First-principles data

Within PET-OMat-S (machine-learned potential), Ti₂Li (I4/mmm, No. 139) is found to have a volume per atom of 18.1 Å^3/atom.
ZnTe (zinc telluride) was studied in CHGNet 0.3.0 (machine-learned potential), where its volume per atom equals 29.7 Å^3/atom. Experiment gives it a volume of 28.08 Å³/atom (diffraction).
Within GGA-PBEsol, In (Fm-3m) is found to have a volume per atom of 25.6 Å^3/atom. In experiments on In (I4/mmm), the volume is 25.49 Å³/atom (diffraction).
scheelite-type NaO4I (I41/a) was studied in GGA-PBEsol, where its volume per atom equals 13.9 Å^3/atom. Experimentally, it has a volume of 14.18 Å³/atom (diffraction).
Within GGA-PBE, tetragonal barium peroxide (biaxial ε∥ = -2.4%, (001) plane) is found to have a volume per atom of 16.7 Å^3/atom. In experiments on unstrained BaO2 (I4/mmm), the volume is 16.52 Å³/atom (diffraction).
Within DFT-LDA, InCl (Cmcm) is found to have a volume per atom of 26.2 Å^3/atom. As measured, InCl (P213) has a volume of 29.56 Å³/atom (diffraction).
NiAs-type AuSn was studied in PBEsol+D3(BJ), where its volume per atom equals 21.7 Å^3/atom. When it is measured, the volume is 22.35 Å³/atom (diffraction).
ordered Ga₀.₅Sc₀.₅N (P3m1, No. 156) was studied in PET-OMAD-S (machine-learned potential), where its volume per atom equals 12.8 Å^3/atom.
Within GGA-PBEsol, CdS (cadmium sulfide) (Cmc2₁, No. 36) is found to have a volume per atom of 24.8 Å^3/atom. When CdS (F-43m) is measured, the volume is 24.81 Å³/atom (diffraction).
Within MACE-MPA-0 (machine-learned potential), alpha-zirconium is found to have a volume per atom of 23.5 Å^3/atom. As measured, it has a volume of 23.28 Å³/atom (diffraction).
ordered Mg₂Si₀.₂₅Ge₀.₇₅ (Pm3̄m, No. 221) was studied in DFT-LDA, where its volume per atom equals 20.8 Å^3/atom.
Within GGA-PBE, Nb (niobium) is found to have a volume per atom of 18.1 Å^3/atom. Measurements on it find a volume of 17.98 Å³/atom (diffraction).
ε-tantalum nitride (P6̄2m, No. 189) was studied in GGA-PBE, where its volume per atom equals 11.4 Å^3/atom. As measured, it has a volume of 11.34 Å³/atom (diffraction).
rhombohedral potassium niobate (R3m, No. 160) ([0001] axis strained uniaxially by -0.5%) was studied in GGA-PBEsol, where its volume per atom equals 12.8 Å^3/atom. Experiment gives unstrained KNbO3 (P4mm) a volume of 12.98 Å³/atom (diffraction).
Within PET-MAD-S 1.6 (machine-learned potential), O1-lithium titanium disulfide (biaxial ε∥ = +1.6%, (112̄0) plane) is found to have a volume per atom of 16.2 Å^3/atom. In experiments on unstrained LiTiS2 (P-3m1), the volume is 16.03 Å³/atom (diffraction).
HgTe (mercury telluride) (F4̄3m, No. 216) (pressure: 2 GPa) was studied in PET-MAD-S 1.6 (machine-learned potential), where its volume per atom equals 34.0 Å^3/atom. Experiment gives HgTe (F-43m) at ambient pressure a volume of 33.85 Å³/atom (diffraction).
half-Heusler MgPdSb was studied in GGA-PBEsol, where its volume per atom equals 20.5 Å^3/atom.
ordered LiI₀.₈₇₅Cl₀.₁₂₅ (Fm3̄m, No. 225) was studied in GGA-PBEsol, where its volume per atom equals 24.8 Å^3/atom.
Within GGA-PBEsol, TaTiC2 (R-3m) is found to have a volume per atom of 10.5 Å^3/atom.
Within GGA-PBEsol, TiSi₂C₃ (I4̄m2, No. 119) (biaxial ε∥ = +1%, (001) plane) is found to have a volume per atom of 11.3 Å^3/atom.
Within DFT-LDA, Ti2CGe MAX phase (P63/mmc) (at 3 GPa) is found to have a volume per atom of 12.5 Å^3/atom.
defect chalcopyrite HgGa2Se4 (I-4) was studied in DFT-LDA, where its volume per atom equals 24.5 Å^3/atom.
Within PET-OMAD-S (machine-learned potential), ordered Sc₀.₅Al₀.₅YN₂ (Cmmm, No. 65) is found to have a volume per atom of 12.4 Å^3/atom.
Within GGA-PBEsol, B1 cesium fluoride is found to have a volume per atom of 26.4 Å^3/atom. As measured, it has a volume of 27.11 Å³/atom (diffraction).